Computed values

Crystal	Space group	Case	Functional	Remark	Result	lab value
RbKC2O2	Cmcm	+1.5% uniaxial strain along [010]	r2SCAN	-	me* 0.65 m0	-
hexagonal YTi3N4	P63/mmc	-	PET-OMAD-S (machine-learned potential)	-	volume 10 Å^3/atom	-
orthorhombic MnRhNiIn	Pmmm	-	SevenNet-0 (machine-learned potential)	-	formation energy -0.2 eV atom⁻¹	-
trigonal Sr5PbSe6	P-31m	constrained to the Sr5PbTe6 lattice	r2SCAN0	-	calculated band gap Eg 3.9 eV	-
CeCoGeH	P4/nmm	-2.4% biaxial strain in the (110) plane	CHGNet 0.3.0 (machine-learned potential)	doubtful: it relaxed to a cell whose proportions differ from the given one's by over 8%	volume 14 Å^3/atom	unstrained CeCoGeH (P4/nmm): volume 15.78 Å³/atom (diffraction)
trigonal AgIrS2	P-3m1	-	PBEsol	doubtful	direction-averaged hole mass mh (harmonic mean) 0.332 m0	-
trigonal MgLaPt2Al2	P-3m1	-	HSE06	-	softest optical mode frequency at q = 0 (negative if unstable) 68.31 cm^-1	-
cubic VFe3	Pm-3m	-	PBEsol	doubtful	formation energy -0.1 eV atom⁻¹	-
trigonal TiVSn2S8	P-3m1	-	r2SCAN+D3(BJ)	-	net magnetization 0.1 μB per atom	-
cubic MgRh2S4	Fd-3m	-	r2SCAN	-	formation energy -0.9 eV atom⁻¹	-
trigonal ordered SrCd0.5Zn0.5OSe	P3m1	constrained to the Sr2CdZnO2S2 lattice	vdW-DF-cx	-	me* 0.20 m0	-
trigonal TiZrPtS6	P3m1	-	HSE06+D3(BJ)	-	calculated band gap Eg 0.9 eV	-